Ag2FeSc6 (space group Amm2), under biaxial strain of +1.6% in the (010) plane by GGA-PBEsol → atomic volume 20.2 A^3/atom
Cd2PbO4 (space group Pbam) by optPBE-vdW → atomic volume 14.2 A^3/atom
SrBaNH (space group Cm), under biaxial strain of +1% in the (010) plane by r²SCAN → atomic volume 21.6 A^3/atom
ZnHg2CdTe4 (space group R3m) by GGA-PBEsol → atomic volume 26.0 A^3/atom
AlAgNb4C2 (space group P-6m2) by GGA-PBEsol → atomic volume 14.6 A^3/atom
In2Tl2Al3As7 (space group R3m) by GGA-PBEsol → atomic volume 26.4 A^3/atom
L12 Ni3Pt (space group Pm-3m), +1.5% [110] uniaxial strain by MEAM (force field) → atomic volume 12.0 A^3/atom
Pd2HfO6 (space group P-31m) by vdW-DF → atomic volume 11.8 A^3/atom
GaAlLi2Se2Te2 (space group P1) by PET-OMAD-S (machine-learned potential) → atomic volume 25.9 A^3/atom
BaSr2CaS4 (space group Cmmm), -2% biaxial strain in the (001) plane by r²SCAN → atomic volume 27.1 A^3/atom
Bi2TeO6 (space group Cmce) by GGA-PBEsol → atomic volume 13.4 A^3/atom
AlSnAu2Y (space group P4/nmm) by GGA-PBEsol → atomic volume 20.9 A^3/atom
rock-salt ZnTe (space group Fm-3m) by PET-OMat-S (machine-learned potential) → atomic volume 24.2 A^3/atom; vs experimental value: ZnTe (F-43m): volume = 28.22 Å³/atom (diffraction)
Mg6Te5Se (space group C2/m), -2.4% [010] uniaxial strain by SevenNet-l3i5 (machine-learned potential) → atomic volume 25.4 A^3/atom
CdAgCsS2 (space group I-4m2) by SevenNet-0 (machine-learned potential) → atomic volume 27.8 A^3/atom
Cr3Te2Se2 (space group C2/m) by HSE → atomic volume 23.2 A^3/atom
W7Ta (space group Immm) by EAM (force field) → atomic volume 16.1 A^3/atom
BiIn3Te2 (space group I4/mmm) by r²SCAN → atomic volume 30.4 A^3/atom
CoO (space group F-43m), spins parallel by rVV10 (remark: doubtful) → atomic volume 11.5 A^3/atom; vs experimental value: CoO (Fm-3m): volume = 9.65 Å³/atom (diffraction)
V5Si (space group Cmmm), at 5 GPa by GGA-PBEsol → atomic volume 12.5 A^3/atom
BiBaPS4 (space group C2/m) by GGA-PBEsol → atomic volume 25.0 A^3/atom
Ga3ZnNi4La2 (space group P-4m2) by GGA-PBEsol → atomic volume 16.9 A^3/atom
Na2LaYS4 (space group I-4m2) by HSE → atomic volume 23.9 A^3/atom
Ge3SnSe2Te2 (space group P4mm), -0.8% [110] uniaxial strain by HSE → atomic volume 26.0 A^3/atom
Al4Ni2CoIr (space group Cm) by PET-OMat-S (machine-learned potential) → atomic volume 12.5 A^3/atom
BeK4AsP (space group R3m) by rSCAN → atomic volume 33.0 A^3/atom
CrNb8 (space group I4/mmm) by GGA-PBEsol → atomic volume 16.8 A^3/atom
SnZrPb2O6 (space group Pmm2) by HSE → atomic volume 14.1 A^3/atom
Al3N2As (space group R32) by rVV10 → atomic volume 20.5 A^3/atom
Al2CoIr2ReTi2 (space group P-4m2) by MACE-MPA-0 (machine-learned potential) → atomic volume 14.1 A^3/atom
AgCr3Se8 (space group C2/m) by GGA-PBEsol → atomic volume 22.4 A^3/atom
In3Pd2Y3 (space group P-62m), under biaxial strain of -2.4% in the (0001) plane by HSE → atomic volume 22.9 A^3/atom